Formula & Symmetry & measured & Theory & Mean atomic volume [Å³/atom] \\
\hline
AuCdCsS$_{2}$ & Cmme & volume = 27.93 Å³/atom (diffraction) & B3LYP & 32.0 \\
BaO$_{8}$SeV$_{2}$ & Pnma & volume = 14.02 Å³/atom (296 K, diffraction) & LAK & 14.4 \\
kamiokite (Fe$_{2}$Mo$_{3}$O$_{8}$) & - & volume = 11.16 Å³/atom (diffraction) & r2SCAN+U & 11.3 \\
Na$_{2}$O$_{3}$S & P-3 & volume = 13.10 Å³/atom (diffraction) & LDA & 12.3 \\
BaSO4 & Pnma & volume = 14.44 Å³/atom (diffraction) & r2SCAN, at 300 K with vibrations & 14.8 \\
orthorhombic BaI2 & Pnma & volume = 42.18 Å³/atom (diffraction) & rVV10 & 42.6 \\
BaV2O6·H2O & P212121 & - & PBE0 & 14.0 \\
orthorhombic Ni$_{2}$Si & - & volume = 10.92 Å³/atom (diffraction) & r2SCAN & 10.7 \\
pyrite-type RuS2 & Pa-3 & volume = 14.72 Å³/atom (diffraction) & rev-vdW-DF2 & 14.9 \\
GeIn$_{2}$Na$_{2}$S$_{6}$ & Cc & volume = 25.07 Å³/atom (293 K, diffraction) & HSE06+D3 & 23.9 \\
orthorhombic GeN$_{2}$Zn & - & volume = 11.40 Å³/atom (diffraction) & revPBE+D3 & 11.4 \\
KSbSe2 & P-1 & volume = 30.48 Å³/atom (diffraction) & r2SCAN-L & 31.4 \\
α′-Ga$_{2}$S$_{3}$ & Cc & volume = 21.34 Å³/atom (294 K, diffraction) & LAK & 22.7 \\
iridarsenite (As$_{2}$Ir) & - & volume = 17.34 Å³/atom (diffraction) & PBE0 & 17.4 \\
Al$_{2}$Yb & Fd-3m & - & PET-OMat (a learned potential that was trained on PBE), at its own relaxed structure and not DFT's & 19.6 \\
Ruddlesden-Popper O$_{4}$Sr$_{2}$Ti & - & volume = 13.58 Å³/atom (diffraction) & HSE06 & 13.5 \\
wurtzite-derived N$_{3}$PZn$_{2}$ & - & - & PBE+D3 & 10.5 \\
filled skutterudite CeFe4P12 & Im-3 & - & r2SCAN-L & 14.0 \\
Ba$_{2}$O$_{7}$Si$_{2}$Zn & C2/c & volume = 14.81 Å³/atom (293 K, diffraction) & r2SCAN+D4 & 14.8 \\
GeMg$_{2}$Se$_{4}$ & Pnma & - & r2SCAN-L & 23.8 \\
cubic Rb$_{2}$S & - & volume = 37.31 Å³/atom (diffraction) & revPBE & 42.4 \\
cubic SrTiO3 & Pm-3m & volume = 11.91 Å³/atom (diffraction) & RPBE & 12.5 \\
Sr4V2O4(Se2O5)(SeO3)4 & Fdd2 & volume = 14.90 Å³/atom (296 K, diffraction) & PBE0 & 15.5 \\
C14 Al$_{2}$Hf & P6$_{3}$/mmc & - & HSE06+D3 & 16.5 \\